## LiO3Ta (P4/mbm, tetragonal)
PET-OMAD-S+D3(BJ) (machine-learned potential) results
volume: 11 Å³/atom
measured: LiO3Ta (R3c): volume = 10.56 Å³/atom (diffraction)